First-principles data

Crystal	Symmetry	System	Functional	Remark	Result	lab value
ThSbTe	P4/nmm	-	MACE-MPA-0 (machine-learned potential)	-	volume 30.0 Å³/atom	-
indium monobromide	Cmcm	lattice parameters set to InI values	GW (G₀W₀@PBE)	-	theoretical band gap 2.24 eV	unstrained InBr (Cmcm): band gap = 2.13 eV (single crystal, 2 K, wavelength-modulated absorption)
HgCdSSe	P3m1	-	MACE-MPA-0 (machine-learned potential)	-	formation energy -0.39 eV/atom	-
SrBaTi<sub>2</sub>O<sub>6</sub>	P4/mmm	-	PBEsol+U	-	mean electron effective mass 0.62 m_e	-
SiIn	P63mc	-	r²SCAN+D3(BJ)	doubtful: it includes the strain energy of another functional's geometry	formation energy 0.47 eV/atom	-
gallium monosulfide	-	2D slab	HSE06@PBE	-	electron affinity 3.50 eV	-
HfZrN2	P4mm	+1% biaxial strain in the (001) plane	DFT (PBEsol)	-	volume 11.7 Å³/atom	-
TaMoS<sub>2</sub>Se<sub>2</sub>	-	2D slab, in-plane strain: +0.5%, biaxial	r2SCAN meta-GGA	-	work function 5.74 eV	-
elemental selenium	Pm-3m	-	r²SCAN+D4	doubtful	energy relative to the C2/m structure 20.36 meV/atom	-
matlockite-type BaFBr	P4/nmm	-	r2SCAN meta-GGA	-	melting point 1141 K	-
SnZnO<sub>2</sub>	P4mm	-	PBEsol+D3	doubtful	hole mass (harmonic mean over directions) 1.069 m_e	-
Ba2LaNbO6	C2/m	-2.4% biaxial strain in the (010) plane, other dimensions held	DFT (PBEsol)	-	energy relative to the unstrained cell 19.08 meV/atom; mean in-plane stress, positive in tension -8.549 GPa	-
InGa<sub>2</sub>Al<sub>2</sub>As<sub>5</sub>	Cm	biaxially strained by +2% in the (001) plane, cell otherwise fixed	HSE06@PBE	-	theoretical smallest direct gap 1.179 eV	-
Li<sub>6</sub>MgF<sub>8</sub>	Fm-3m	+1% (110) biaxial strain	PET-MAD-S 1.6 (machine-learned potential)	-	energy relative to the unstrained cell 0.753 meV/atom; mean in-plane stress, positive in tension 1.327 GPa	-
V<sub>2</sub>Sn<sub>3</sub>S<sub>8</sub>Se<sub>2</sub>	P3m1	-3% (0001) biaxial strain	PBE+D3(BJ)	-	net magnetic moment 0.14 μB/atom	-
Li<sub>2</sub>MnNb<sub>3</sub>O<sub>8</sub>	R3m	-	DFT (PBEsol)	-	lattice constant a 6.002 Å; lattice constant c 15.22 Å; density 4.990 g/cm³; mean distance to the nearest neighbour 2.000 Å	-
ordered Sb<sub>2</sub>S<sub>1.5</sub>Se<sub>1.5</sub>	Pmc2<sub>1</sub>	-	HSE06@PBE	doubtful: the step to a band edge, which was taken from another method's bands, may not hold here	theoretical band gap 1.33 eV	Sb2S1.5Se1.5 (alloy, Pnma): band gap = 1.33 eV (nanostructure, optical absorption)
gallium monophosphide	-	2D slab	GFN1-xTB (tight binding)	without LO-TO splitting	highest zone-center phonon frequency 373 cm-1	-
ScSi<sub>2</sub>VO<sub>8</sub>	I-4m2	-	DFT-LDA	-	formation energy -2.95 eV/atom	-
Zr<sub>3</sub>Co<sub>2</sub>Ge<sub>3</sub>	Cmcm	-	DFT (PBE)	-	formation energy -0.71 eV/atom	-
AuBe	Pm-3m	-	DFT (PBE)	doubtful: it includes the strain energy of another functional's geometry	energy relative to the P213 structure 27.33 meV/atom	-
HfSTe	-	2D slab, in-plane strain: -0.5%, biaxial	r2SCAN meta-GGA	-	theoretical smallest direct gap 0.861 eV	-
ordered ZnS<sub>0.5</sub>Se<sub>0.5</sub>	P-4m2	-	DFT (PBE)	-	static dielectric constant 10.1	-
ScInN2	R-3m	+1.5% uniaxial strain along [0001]	r2SCAN meta-GGA	-	theoretical band gap 2.15 eV	-
W2Mo2S7Te	P3m1	-	GFN1-xTB (tight binding)	-	volume 17.4 Å³/atom	-
MnFeCoNi	Pmm2	-	DFT (PBEsol)	-	volume 10.3 Å³/atom	-
SnGe<sub>4</sub>Si	P3m1	-1.5% (11-20) biaxial strain	DFT (PBE)	-	energy relative to the unstrained cell 4.425 meV/atom; mean in-plane stress, positive in tension -1.995 GPa	-
ordered In<sub>0.5</sub>Ga<sub>0.5</sub>N	Pmn2<sub>1</sub>	-1% uniaxial deformation along [010]	DFT (PBE)	-	energy relative to the unstrained cell 0.923 meV/atom; uniaxial stress, positive in tension -2.047 GPa	-
GeSi<sub>6</sub>C<sub>7</sub>	R3m	-	DFT (PBE)	doubtful: it includes the strain energy of another functional's geometry	formation energy -0.14 eV/atom	-
Si<sub>3</sub>CO<sub>8</sub>	P1	-	r2SCAN meta-GGA	doubtful	hole mass (harmonic mean over directions) 4.557 m_e	-
PbZn<sub>5</sub>S<sub>6</sub>	P3m1	-	PBE0	-	theoretical band gap 2.16 eV	-
Ti<sub>2</sub>Sn<sub>2</sub>S<sub>7</sub>Se	P3m1	-0.8% uniaxial deformation along [1-100]	PET-OMat-S+D3(BJ) (machine-learned potential)	-	energy relative to the unstrained cell 0.483 meV/atom; uniaxial stress, positive in tension -0.946 GPa	-